DFT results

PBEsol predicts that a neutral Ag-site vacancy in Au3Ag2 in P4/m, tetragonal (Au-rich environment, 30 atoms per supercell) has a defect formation enthalpy ΔHf of 0.71 eV. SOGGA predicts that a neutral Se vacancy in NpAsSe in P4/nmm (24-atom cell) has a mean density of states in a window of roughly ±0.4 eV centred on EF of 2.010 states/eV per atom, a spin polarization ratio near the Fermi energy of 88.82 %, a net μ_spin per cell of 30.32 μ_B and a largest on-site spin moment of 3.722 μ_B. MACE-MPA-0 (machine-learned potential) gives BaLaAu4 in P6/mmm, hexagonal a G_VRH of 12.85 GPa, a VRH Young's modulus of 35.47 GPa, a second-order elastic constant C11 of 83.71 GPa, a second-order elastic constant C12 of 68.71 GPa, a second-order elastic constant C13 of 27.76 GPa and a second-order elastic constant C33 of 57.19 GPa. r2SCAN predicts that KAgF2 in Pmma, orthorhombic has a calculated VBM–CBM gap of 1.53 eV. DD-PBE0 gives a neutral Li interstitial in TeBr4 in P-1 (30-atom cell) a calculated HOMO-LUMO energy gap ΔEHL of 1.518 eV, a net μ_spin per cell of 1 μ_B and a largest on-site spin moment of 0.505 μ_B. HSE06 predicts that PbO2 in I4/m has a calculated lowest direct bandgap of 1.503 eV. HISS predicts that a film, in (10-10) orientation, of CsMo3Te3 (about 9 Å thick, with rubidium in place of the outermost cesium) (remark: doubtful: the k-mesh, or the interpolation on it, may be too coarse) has a work function φ of 3.36 eV. HSE06 predicts that the (001) surface of La2Rh2Zn in C2/c (3.8 Å film) (remark: doubtful: it includes the strain energy of another functional's geometry) has a surface formation energy of 1.12 J/m^2. PBEsol predicts that Zr4GaSi in I422, tetragonal has a second-order elastic constant C33 of 226.4 GPa, a second-order elastic constant C44 of 101.1 GPa, an isotropic Poisson ratio (VRH) of 0.240, a longitudinal wave velocity of the polycrystalline aggregate of 5.861 km/s, a polycrystalline shear wave velocity of 3.426 km/s and a θD from the mean sound velocity of 421.9 K. HISS+SOC gives a film, in (100) orientation, of NbNiAs (about 9 Å thick, with antimony in place of the outermost arsenic) a calculated VBM–CBM gap of 0.00 eV. r2SCAN predicts that ordered LiTe0.5S1.5 in P21/c, monoclinic (remark: doubtful: it includes the strain energy of another functional's geometry) has a heat of formation of -0.81 eV per atom. r²SCAN+rVV10 gives a (110) slab of Sc4AgZn in P4/mmm, tetragonal (film thickness 6.9 Å) a mean density of states in a window of roughly ±0.2 eV centred on EF of 1.290 states/eV per atom. HSE06 predicts that a (0001) slab of YLuO3 in R-3, rhombohedral (film thickness 14.9 Å) has a calculated VBM–CBM gap of 3.46 eV. HSE06 predicts that a (110) slab of SrSiAs2 in I-42d, tetragonal (film thickness 10.1 Å) has a calculated VBM–CBM gap of 1.85 eV. LDA gives a (0001) slab of NiCu2 in P-3m1, trigonal (film thickness 6.1 Å) (remark: doubtful: it includes the strain energy of another functional's geometry) a surface formation energy of 1.89 J/m^2. EV93 predicts that MoIr3 in P63/mmc has a mean density of states in a window of roughly ±0.4 eV centred on EF of 0.646 states/eV per atom. PBEsol+DMFT gives a (11-20) slab of Fe5Si in P-3m1, trigonal (film thickness 5.9 Å) a maximum PM-phase persistent d-shell moment of 2.238 μ_B and a maximum instantaneous local moment of a d shell of 2.579 μ_B. mBEEF predicts that the (110) surface of CdAs2 in Pna21 (9.9 Å film) has an E_vac − E_CBM of 3.59 eV. r²SCAN+D3(BJ) gives La substituting for V in zircon-type ScVO4 in I41/amd (25% La) a net μ_spin per cell of 2 μ_B and a largest on-site spin moment of 0.846 μ_B. PBEsol gives the (001) surface of YZr5Zn6 in Immm (14.1 Å film) a work function φ of 4.18 eV. BEEF-vdW predicts that a (11-20) slab of Ba2PtSi in R3m, rhombohedral (film thickness 4.3 Å) (remark: doubtful) has a mean density of states in a window of roughly ±0.2 eV centred on EF of 0.976 states/eV per atom. HSE12s gives a (010) film of W5Ag (about 14 Å thick ({100} on the underlying cubic axes), with Ta for the outermost W) a calculated VBM–CBM gap of 0.00 eV. As measured, WO3 (P6/mmm) has a band gap of 2.81 eV (nanostructure, UV-vis diffuse reflectance). HSE06 predicts that Ti substituting for W in hexagonal WO3 in P6/mmm (11.1% Ti) (remark: doubtful: the moment doesn't fit the electron count, so bands are partly filled on this k-mesh) has a calculated largest energy gap near the Fermi level of 1.133 eV, a calculated HOMO-LUMO energy gap ΔEHL of 0.000 eV, a net μ_spin per cell of 0.999 μ_B and a largest on-site spin moment of 0.396 μ_B. PBEsol gives a (100) slab of TiNb4 in C2/m, monoclinic (film thickness 20.2 Å) a surface formation energy of 2.62 J/m^2.